1. CrF3 (chromium trifluoride) (space group R-3c, no. 167): PW91 largest single-site spin moment (m_max) 2.724 μ_B; vs measured: ordered moment 3 μB (for Cr, 4.2 K)
2. MnLi2N2 (space group P-3m1, no. 164): WC largest single-site spin moment (m_max) 2.733 μ_B
3. GeCr2SiTe6 (space group R3, no. 146), freestanding sheet, 3-layer: PBE+D3(BJ) largest single-site spin moment (m_max) 2.974 μ_B
4. NiVSi (110) (space group F-43m, no. 216), 7.8 Å thick film: DFT (r2SCAN) largest single-site spin moment (m_max) 1.853 μ_B
5. CuCo3 (111) (space group Pm-3m, no. 221), 8.2 Å thick film: PW91 largest single-site spin moment (m_max) 1.802 μ_B
6. AlGaCr4C2 (space group P-6m2, no. 187), P atom occupying a C lattice site, with 25% phosphorus: DFT (PBE) (remark: doubtful) largest single-site spin moment (m_max) 1.380 μ_B
7. Mg2AsI (space group R3m, no. 160), neutral vacancy on the Mg sublattice (4-fold site), 28 atoms per supercell: HSEsol largest single-site spin moment (m_max) 0.453 μ_B
8. Co2BaAs2 (101) (space group I4/mmm, no. 139), 3.7 Å thick film: r2SCAN+rVV10 (remark: doubtful) largest single-site spin moment (m_max) 1.475 μ_B
9. CuNiO4 (110) (space group Imma, no. 74), 4.0 Å thick film: DFT (PBEsol) largest single-site spin moment (m_max) 0.268 μ_B
10. MnGa2S4 (space group I-4): DFT (PBE) largest single-site spin moment (m_max) 4.116 μ_B
11. Ti5SiN8 (space group I-4, no. 82), neutral vacancy on the Ti sublattice (site 1 of 2), 28 atoms per supercell: LAK largest single-site spin moment (m_max) 0.496 μ_B
12. HfGeO4 (space group Cmmm), Ag substituting for Ge, 1 in 4: DFT (PBE) largest single-site spin moment (m_max) 0.304 μ_B
13. ReCrO4 (space group P-43m, no. 215): LDA+U largest single-site spin moment (m_max) 3.964 μ_B; vs measured: ReCrO4 (C2/m): ordered moment 1.91 μB (for Cr, 2 K, neutron powder diffraction)
14. CuNi3 (space group Pm-3m): DFT (PBE) largest single-site spin moment (m_max) 0.518 μ_B
15. CoFeSi2 (space group P21, no. 4): DFT (PBE) largest single-site spin moment (m_max) 0.676 μ_B
16. FeNi, (110)-oriented film, parent-cubic {100} orientation, thickness of about 9 Å, with replacement of the outermost iron by ruthenium: PW91 largest single-site spin moment (m_max) 2.756 μ_B
17. RuCo (space group P4/mmm, no. 123): DFT (r2SCAN) (remark: doubtful) largest single-site spin moment (m_max) 1.308 μ_B
18. Zr2TiKO6 (space group Amm2, no. 38): DFT (r2SCAN) largest single-site spin moment (m_max) 0.715 μ_B
19. hcp gadolinium metal (0001), 5.8 Å thick film: DFT (PBE) largest single-site spin moment (m_max) 6.963 μ_B
20. NiClI (space group R3m, no. 160), freestanding sheet, 1 layer thick: LDA (VWN)+U largest single-site spin moment (m_max) 1.609 μ_B
21. CrBr3 (space group R-3), sheet, 2 layers: HSEsol largest single-site spin moment (m_max) 3.110 μ_B
22. VMn2PO7 (space group Cm, no. 8): DFT (r2SCAN) largest single-site spin moment (m_max) 3.902 μ_B
23. rhombohedral BaTiO3 (space group R3m), neutral Ti vacancy, 35-atom cell: DFT (PBEsol) largest single-site spin moment (m_max) 0.204 μ_B
24. ScLaBiFeO6 (space group R3): DFT (PBEsol) (remark: not the ground state) largest single-site spin moment (m_max) 3.671 μ_B